Task: estimate the SevenNet-l3i5 (machine-learned potential) result for Mn3Al (space group Fm-3m, No. 225) (remark: not the ground state).
Answer: ΔEf -0.12 eV atom⁻¹

Q: What does MS2 give for Te substituting for I in NbSbI (space group P-6m2) (25% Te)?
A: The DOS near EF (about ±0.4 eV) is 0.619 states/eV per atom.

In experiments on TiO2 (anatase, I41/amd), the smallest direct gap is 3.98 eV (experiment quoted from earlier work).
Task: estimate the HSE03 result for TiO2 (space group Pnma).
Answer: computed Eg (direct) 4.402 eV

Task: estimate the PET-OMAD-S (machine-learned potential) result for the (10-10) face of SiNb2N3 (space group P-3m1, No. 164) (5.0 Å thick film).
Answer: E_surf 1.94 J/m^2

Q: What does DFT-PBEsol give for neutral H in an interstitial position (H_i) in tausonite (strontium titanate) (supercell of 40 atoms)?
A: The maximum atomic displacement in the host lattice is 0.176 Å.

Q: What does DFT-PBE give for a neutral Ni vacancy defect (Vac_Ni) in RuCoNi2Si8 (space group P4/mmm, No. 123) (supercell of 24 atoms)?
A: The DOS near EF (about ±0.4 eV) is 0.311 states/eV per atom.

Q: What does rSCAN give for ThHfPd6 (space group P63/mmc, No. 194)?
A: The DOS near EF (about ±0.4 eV) is 0.220 states/eV per atom.

Q: What does DFT-PBE give for substitutional vanadium on the Ti site in rock-salt titanium nitride (substituted fraction x = 1/16)?
A: The DOS near EF (about ±0.4 eV) is 0.439 states/eV per atom.